First-principles data

We ran MACE-MPA-0 (machine-learned potential) on a (110) slab of rocksalt NiO (slab thickness = 4.4 Å) (remark: not the ground state) and found that its surface energy is 2.05 J/m².
We ran PBE+D3 on P replacing Se in Al2SeS (P-6m2) ((0001)-oriented, in-plane biaxial strain of -2.25%, 1 of 8 sites doped) (remark: doubtful: the moment doesn't fit the electron count, so bands are partly filled on this k-mesh) and found that its net spin moment of the cell is 0.778 μB and its largest spin moment on one atom is 0.141 μB.
We ran r²SCAN+rVV10 on Sn2Ge3 (Cm) (remark: doubtful: it includes the strain energy of another functional's geometry) and found that its formation energy is 0.04 eV per atom.
When Al2In2AsSb3 (Cmm2) is calculated with PBE+D3(BJ), the energy of mixing from In4AsSb3 and Al4AsSb3 in the P-43m structure is 9.177 meV/atom and the highest zone-centre vibration of the computed cell is 321.2 cm⁻¹.
When Cu2InAlO4 (P-3m1) is calculated with HSEsol, the calculated smallest direct gap is 3.280 eV.
When a (111) slab of L12 Fe3Ni (slab thickness = 6.0 Å) is calculated with DFT (PBEsol), the magnetic moment is 2.18 μB per atom.
When the (11-20) surface of FePd (R-3m) (8.1 Å film) is calculated with DFT (PBE), the mean distance to the nearest neighbour is 2.560 Å, the distance between the film's outermost nuclei is 6.827 Å and the shortest distance between two atoms is 2.434 Å.
When a slab model of the (010) surface of Y3Sc2InN6 (~7 Å thick ({110} of the parent tetragonal lattice), outermost Y replaced by La) is calculated with DFT (PBE), the ionization energy is 2.02 eV.
When a (001) film of ZrO2 (about 14 Å thick, with Se for the outermost O) is calculated with DFT (PBE), the mean distance to the nearest neighbour is 2.149 Å, the height between the outermost atoms is 13.92 Å and the distance from a replaced site to the nearest atom of the rest of the film is 2.554 Å.
We ran DFT (r2SCAN) on a (100) slab of CoNiSi4 (P4/nmm) (slab thickness = 7.5 Å) and found that its density of states within about 0.2 eV of the Fermi level is 0.383 states/eV per atom.
We ran DFT (LDA) on a (100) slab of beta-tin-type InSb (I-4m2) (slab thickness = 14.5 Å) and found that its density of states within about 0.2 eV of the Fermi level is 0.467 states/eV per atom.
We ran rSCAN on NiSbS (P213) and found that its density of states within about 0.4 eV of the Fermi level is 0.453 states/eV per atom.
We ran DFT (PBE) on a (001) slab of stolzite (PbWO4) (slab thickness = 9.2 Å) and found that its electron affinity is 4.01 eV.
We ran revPBE+D3(BJ) on an atomically thin sheet of 4H-SnS2 (layer number N = 1) and found that its ionization energy is 6.96 eV. As measured, SnS2 (P-3m1) has an ionisation energy of 6.44 eV (single crystal, 300 K, slight surface contamination, possible band bending, XPS).
When the (10-11) surface of SiSn (R-3m) (14.3 Å film, hydrogen-capped) is calculated with DFT (PBEsol) (remark: doubtful), the density of states within about 0.2 eV of the Fermi level is 0.045 states/eV per atom.
When Sb substituting for W in WMoSe4 (P-6m2) (1 in 4) is calculated with DFT (r2SCAN), the net spin moment of the cell is 1 μB and the largest spin moment on one atom is 0.274 μB.
When Ga replacing Zn (site 2 of 2) in MgZnO2 (P3m1) (substituted fraction x = 1/8) is calculated with DFT (r2SCAN), the calculated widest gap near the Fermi level is 1.857 eV and the calculated gap between filled and empty levels is 0.000 eV. In the lab, Mg0.5Zn0.5O (alloy) shows a band gap of 4.5 eV (film).
We ran HSE06@PBE on W substituting for Mo in a sheet of MoS2 (1 in 12) and found that its ionization energy is 6.09 eV.
When the (11-20) surface of In2AlP2Sb (P-3m1) (3.8 Å film) is calculated with DFT (PBEsol) (remark: doubtful), the density of states within about 0.2 eV of the Fermi level is 0.274 states/eV per atom.
We ran PET-OMat-S (machine-learned potential) on Bi substituting for W in NbWS2Se2 (P-6m2) (1 in 4) (remark: doubtful: it includes the strain energy of another functional's geometry) and found that its substitution energy is 4.16 eV.
When Br substituting for O (next to 2 Ta and 1 W) in TaWO4 (Cmmm) (12.5% Br) is calculated with DFT (r2SCAN), the lattice constant a is 8.588 Å, the lattice constant b is 6.811 Å, the lattice constant c is 2.804 Å, the mean distance from the doped site to its 3 nearest neighbours is 2.681 Å and the change in volume per atom is 20.25 %.
When orthorhombic CsPbBr3 (Pnma) is calculated with SevenNet-0 (machine-learned potential), the volume is 40.8 Å³ per atom. In experiments on CsPbBr3 (Pnma), the volume is 39.66 Å³/atom (293 K, diffraction).
We ran DFT (r2SCAN) on Hf3VN4 (C2/m) and found that its density of states within about 0.4 eV of the Fermi level is 0.437 states/eV per atom.
We ran rev-vdW-DF2 on P replacing Se (site 2 of 2) in AlSe (P-6m2) (substituted fraction x = 1/16) and found that its substitution energy is 1.52 eV.
When Zn replacing Al (site 2 of 2) in In3Al2NAs4 (Cm) (substituted fraction x = 1/6) is calculated with DFT (r2SCAN) (remark: doubtful: it includes the strain energy of another functional's geometry), the substitution energy is 1.12 eV.
When I replacing Te (site 2 of 2) in InGa3Te2S2 (P3m1) (substituted fraction x = 1/8) is calculated with MACE-MPA-0 (machine-learned potential) (remark: doubtful: it includes the strain energy of another functional's geometry), the substitution energy is 0.16 eV.
We ran DFT (PBE) on S replacing Se in BiCuSeO (P4/nmm) (substituted fraction x = 1/8) and found that its calculated widest gap near the Fermi level is 0.309 eV and its calculated gap between filled and empty levels is 0.309 eV. Experiment gives undoped BiCuSeO (ZrSiCuAs type, P4/nmm) a band gap of 0.8 eV (indirect).
We ran EAM (force field) on PtAu (P4/mmm) and found that its bulk modulus is 197 GPa.
We ran DFT (PBE) on Sr4H4Br3Cl (I4mm) and found that its static dielectric constant is 10.3.
We ran rev-vdW-DF2 on the (11-20) surface of SnGe4Si (P3m1) (4.1 Å film, hydrogen-capped) and found that its ionization energy is 5.11 eV.
When BiSb3Se2Te2S2 (Cm) is calculated with PBE+D4, the energy of mixing from BiSb3Se2Te4 and BiSb3Se2S4 in the Cm structure is 32.05 meV/atom.
When an atomically thin sheet of In6Se5S (Cm) (2 monolayers) is calculated with DFT (LDA), the calculated smallest direct gap is 1.072 eV.